Formula; Space group; System; Theory; Remark; Calculated bandgap energy [eV]; measured
CdO8W2Zn; P2, No. 3; uniaxial strain ε = -1.6% along [100]; GGA-PBE; -; 2.9; -
CaF2-type nickel disilicide; -; uniaxial strain ε = -0.8% along [001]; LDA; -; 0.0; -
CCrNTi; Pmmm, No. 47; shear strain of +1.5% between the [010] and [001] directions; LDA; -; 0.0; -
tin(IV) sulfide; -; nanosheet; HSE; -; 2.4; -
SrPbTi2O6; P4/mmm; +2% biaxial strain in the (001) plane, other dimensions held; HSE03; -; 3.0; Pb0.5Sr0.5TiO3 (alloy): optical gap = 3.55 eV (film)
thallium tantalum selenide; I-43m, No. 217; -; GW (G₀W₀@PBEsol); -; 2.9; -
tin(II) sulfide; -; nanosheet; HSE03; -; 1.7; -
HfO8TiZr2; Cmm2, No. 35; +2.4% (001) biaxial strain; GGA-PBEsol; -; 2.5; -
rutile germanium oxide; P42/mnm, No. 136; -; GLLB-SC; -; 3.8; band gap = 4.68 eV (rutile)
TiCd; P4/nmm; -; GGA-PBE; -; 0.0; -
ZrMoS4; P2/m; at 8 GPa; rev-vdW-DF2; -; 0.0; -
AlGa3P4; Cm, No. 8; +1% (010) biaxial strain; MS2; -; 1.9; -
W4S3Se2Te3; Pm; +1.5% biaxial strain in the (001) plane; r2SCAN+rVV10; -; 0.0; -
P2TaV; Pmm2, No. 25; -; GGA-PBE; -; 0.0; -
hcp Tc; P63/mmc; +2.4% uniaxial strain along [1-100], other dimensions held; vdW-DF-cx; -; 0.0; unstrained Tc (hcp, P63/mmc): band gap = 0 eV (a metal, no gap)
tetragonal strontium magnesium tungstate; -; -1.2% (001) biaxial strain; GLLB-SC; -; 5.1; unstrained Sr2MgWO6 (I4/m): band gap = 3.6 eV (powder, diffuse reflectance)
NbO4Ti; I-4m2, No. 119; uniaxial strain ε = -1.6% along [110]; GGA-PBEsol; -; 0.0; -
Ge3N4; I-43d; -; HSE06@PBE; -; 3.0; -
hafnium monocarbide; P63mc, No. 186; -; WC; -; 0.7; -
Ge2PbSi; P3m1, No. 156; uniaxial strain ε = -0.75% along [0001]; r2SCAN+rVV10; -; 0.0; -
hafnium dioxide; Pca21, No. 29; -3.6% (001) biaxial strain; RPBE; -; 4.3; unstrained HfO2 (monoclinic, P21/c): band gap = 6.0 eV (approximate)
WMoSe4; P-6m2; +3% biaxial strain in the (0001) plane, other dimensions held; PBE0; -; 1.7; Mo0.5W0.5Se2 (monolayer, P63/mmc): optical gap = 1.57 eV (monolayer, 300 K, photoluminescence)
GeO8Si2Sn; C2, No. 5; uniaxial strain ε = -1% along [100]; GGA-PBE; -; 3.3; -
rubidium niobate; P4mm, No. 99; -; GW (G₀W₀@LDA); doubtful: the cells may differ in a second way, such as a distortion that only some of them made, so their differences needn't come from the stated change; 3.4; -
Li2NbO6Ta; R3, No. 146; -; GGA-PBE; -; 3.5; -
S3TeW2; Pmc21, No. 26; uniaxial strain ∥ [100]: -3.6%, transverse dimensions constant; GGA-PBE; -; 0.8; -
Ge11Si4Sn; Pm, No. 6; -1% (010) biaxial strain; HSE; -; 0.6; -
CoF6K2Pd; P4/mmm, No. 123; -; WC; -; 0.0; -
AsHTe3; R-3, No. 148; at a pressure of 2 GPa; vdW-DF; -; 0.0; -
InS; -; sheet; LDA; -; 1.8; -
aluminum nitride; -; -; GW (G₀W₀@PBE); -; 5.8; band gap = 6.0 eV (direct)
AuCuSn2; P-3m1, No. 164; uniaxial strain ∥ [0001]: +3%, transverse dimensions constant; LDA (VWN); -; 0.0; -